Simulation summary

With r2SCANh, we obtain for PbGeF$_8$ (space group C2/m) a calculated E$_g$ of 4.50 eV.

With DFT-r2SCAN, we obtain for Li2PdO2 (space group P-4m2) a volume per atom of 9.8 Å³ per atom. When Li2PdO2 (Immm) is measured, the volume is 10.41 Å³/atom (diffraction).